Crystal; Symmetry; System; Method; Remark; Result; experimental value
HfZrN2I2; -; 2D slab; DFT-PBE; -; ionization energy 5.13 eV; -
MnCoTe2; Pmma; (001) biaxial strain, ε = -3%; SevenNet-l3i5 (machine-learned potential); -; "energy relative to the unstrained cell 20.55 meV/atom; mean in-plane stress, positive in tension -6.166 GPa"; -
ordered Sn0.5Si0.5O2; Cmmm; [100] axis strained uniaxially by -0.5%; DFT (LDA); -; "energy relative to the unstrained cell 0.361 meV/atom; uniaxial stress, positive in tension -2.134 GPa"; -
NbCrC; P3m1; -; DFT-PBEsol; -; formation energy -0.28 eV/atom; -
HfTaN2; P-6m2; under 2 GPa pressure; DFT-PBEsol; -; "lattice constant a 3.009 Å; lattice constant c 5.500 Å; density 14.92 g/cm³; mean distance to the nearest neighbour 2.202 Å; shortest distance from Hf to its first shell of neighbours 2.243 Å; longest distance from Hf to its first shell of neighbours 2.243 Å"; -
LuCoSn; Pnma; -; DFT-PBE; -; volume 19.2 Å³/atom; -
RuRh; R-3m; -; DFT-PBEsol; -; "density 12.62 g/cm³; mean distance to the nearest neighbour 2.646 Å; lattice constant a 2.667 Å; lattice constant c 26.15 Å; mean distance from the Rh site to its 12 nearest neighbours 2.679 Å"; -
tungsten disulphide; -; 2D slab, +4.5% uniaxial strain along the shortest lattice vector, other dimensions fixed; PBE0@PBE; -; electron affinity 3.76 eV; -
beta-gallium(II) sulfide; P63/mmc; (0001) biaxial strain, ε = +4.5%; PET-OMAD-S+D3(BJ) (machine-learned potential); -; "energy relative to the unstrained cell 33.44 meV/atom; mean in-plane stress, positive in tension 5.347 GPa"; -
TiSiC2; P3m1; -; DFT-PBEsol; -; formation energy -0.16 eV/atom; -
low cristobalite (silicon dioxide); -; -; SevenNet-l3i5+D3(BJ) (machine-learned potential); -; energy relative to the P213 structure -7.50 meV/atom; -
LiNbO3-type zinc metastannate; R3c; -; PBE+D3; -; calculated smallest direct gap 1.073 eV; band gap = 3.4 eV
TiHf2NbO8; Cmm2; sheared by +1.5% between the [001] and [100] axes; DFT (LDA); -; net magnetic moment 0.07 μB/atom; -
cubic zirconium mononitride; -; (110) biaxial strain, ε = +3%; DFT-PBEsol; -; "density 7.130 g/cm³; mean distance to the nearest neighbour 2.288 Å; shortest distance from N to its first shell of neighbours 2.288 Å; longest distance from N to its first shell of neighbours 2.344 Å; strain normal to the (110) plane -2.038 %"; unstrained ZrN (cubic, Fm-3m): density = 7.09 g/cm³ (298 K)
TiMo2CN2; P-3m1; -; DFT-PBEsol; -; resistivity times mean free path, ρλ (along c) 13.77 10⁻¹⁶ Ω m²; -
Janus SnSSe; P3m1; -; PBE0@PBE; -; calculated band gap 2.09 eV; SnSSe (alloy, P-3m1): band gap = 1.59 eV (nanostructure, diffuse reflectance)
Gd2Ni12As4P3; P-6; -; PBE+U; -; net magnetic moment 0.00 μB/atom; -
YSc4In3N8; Pm; (001) biaxial strain, ε = +2%; DFT-HSE06; -; calculated band gap 2.24 eV; -
ordered Zr0.25Ti0.75O2; P-4m2; (001) biaxial strain, ε = +2.4%; DFT-r2SCAN; -; calculated band gap 2.23 eV; -
In2GaAlSb4; Pmm2; [010] axis strained uniaxially by -1.5%; DFT-PBEsol; -; volume 31.5 Å³/atom; -
Al2B4N5As; P3m1; under 1.5 GPa pressure; PBE+D3(BJ); -; "lattice constant a 2.586 Å; lattice constant c 21.29 Å; density 3.262 g/cm³; mean distance to the nearest neighbour 1.680 Å; shortest distance from Al to its first shell of neighbours 1.826 Å; longest distance from Al to its first shell of neighbours 2.271 Å"; -
CoNiSi; F-43m; -; DFT-PBEsol; -; volume 12.3 Å³/atom; -
ordered W0.5Mo0.5; R-3m; -; PET-OMat-S (machine-learned potential); -; formation energy 0.39 eV/atom; -
Ca2CdNiO6; P4/mmm; -; PET-OMat-S (machine-learned potential); -; volume 12.9 Å³/atom; -
ordered CrSe0.5Te0.5; P-3m1; -; PW91; -; formation energy -0.29 eV/atom; -
Co6TaGeSi; P-6; -; DFT (LDA); doubtful: it includes the strain energy of another functional's geometry; formation energy -0.21 eV/atom; -
ordered Cd0.5Zn0.5S; P3m1; -; DFT-PBEsol; -; hole mass (harmonic mean over directions) 0.428 m_e; -
PtZnSn8; C222; -; DFT-r2SCAN; -; formation energy -0.01 eV/atom; -
La2Ni2I; P-6m2; (11-20) biaxial strain, ε = -1.5%; DFT-PBEsol; -; "lattice constant a 4.035 Å; lattice constant c 8.576 Å; density 7.052 g/cm³; mean distance to the nearest neighbour 2.789 Å; shortest distance from I to its first shell of neighbours 3.406 Å; longest distance from I to its first shell of neighbours 3.407 Å"; unstrained La2Ni2I (P-6m2): a = 4.139, c = 8.814 Å (296 K, X-ray diffraction)
shandite-type Co3InSnS2; -; (11-20) biaxial strain, ε = +3%; DFT-PBE; -; calculated band gap 0.18 eV; -
HfZrGe2O8; Pmm2; -; DFT-PBEsol; -; "density 7.546 g/cm³; mean distance to the nearest neighbour 2.087 Å; lattice constant a 3.460 Å; lattice constant b 4.925 Å; lattice constant c 7.012 Å; mean distance from the Ge site to its 8 nearest neighbours 2.097 Å"; -
RuCoSi4; P4/mmm; -; DFT-PBE; -; formation energy -0.35 eV/atom; -